DFT results

At the SG4 level, Ti3Ta3C4N2 (P4mm) shows a formation energy from the elements of -1.07 eV per atom. According to vdW-DF-cx, SnCuLaS3 (#11) (under biaxial strain of +2% in the (001) plane, other dimensions fixed) has a strain energy per atom of 5.221 meV per atom and an average in-plane stress (tensile positive) of 1.692 GPa. According to PBEsol, ZnCuV4 (#123) has a theoretical band gap E_g of 0.00 eV. At the PBEsol level, Mo5Nb (#65) shows an average volume per atom of 15.6 A^3/atom. According to HISS+SOC, AuInAg2 (P4mm) has an average volume per atom of 18.7 A^3/atom. According to DD-r2SCANH, Cs2KMoBr6 (Fm-3m) (on the lattice of Cs2KMoCl6) has a largest on-site spin moment of 2.384 Bohr magnetons. According to HSE06, Lu2Si2O7 (P21/c) has a theoretical E_g^dir of 6.710 eV. When Lu2Si2O7 (C2/m) is measured, the optical gap is 7.15 eV (10 K, exciton peak in synchrotron VUV luminescence excitation). According to HSE06, Sc2Ru4ZnGa (P4/mmm) has a density of states within about 0.2 eV of the Fermi energy of 0.748 states/eV per atom. According to MACE-MPA-0 (machine-learned potential), IrB (#187) has an average volume per atom of 10.7 A^3/atom. According to r2SCAN+SOC, WTa2Si2 (#127) has a formation energy from the elements of -0.45 eV per atom. At the r²SCAN level, Ag4SiGeTe6 (Cm) shows an average distance between Ge and its 4 nearest neighbours of 2.677 Å and an average distance between Si and its 4 nearest neighbours of 2.570 Å. According to r²SCAN, Zr3Mg2 (R-3m) (on the lattice of Ti3Mg2) has a softest optical mode frequency at q = 0 (negative if unstable) of 108.0 1/cm. At the HSE06 level, BeSrPH (#156) (constrained to the CaBePH lattice) shows a theoretical E_g^dir of 3.159 eV. At the HSEsol+SOC level, SrSF (#12) shows an electron effective mass of 2.07 m₀. At the HISS level, Cd5MgS2Te4 (#156) (pressurized to 1.5 GPa) shows a softest optical mode frequency at q = 0 (negative if unstable) of 20.40 1/cm. According to HSE12, Ga4ZnP4S (#160) (+1.5% (11-20) biaxial strain) has a theoretical E_g^dir of 2.606 eV. According to HSE12s, tetragonal SiS2 (#122) has a theoretical band gap E_g of 4.23 eV. At the PBEsol level, In2LiNaSe4 (#82) shows a static relative permittivity of 8.7. According to PBEsol, Ti2HfSiO8 (#35) (pressurized to 3 GPa) has an average volume per atom of 10.1 A^3/atom. According to r²SCAN, Al3CuP2Se2 (#115) (-1% (001) biaxial strain) (remark: doubtful) has an average electronic part of the relative permittivity of 7.156 and a mean long-wavelength refractive index of 2.675. According to HSE06+D3(BJ), TaZrSeTe3 (#156) has a density of states within about 0.2 eV of the Fermi energy of 0.407 states/eV per atom. According to HSE06, NiZn2Ba (#160) has a softest optical mode frequency at q = 0 (negative if unstable) of 39.73 1/cm. According to WC, Al2TaW5 (#115) has a density of states within about 0.2 eV of the Fermi energy of 0.308 states/eV per atom. At the LDA level, Sn3MgO4 (#25) shows an average volume per atom of 16.7 A^3/atom.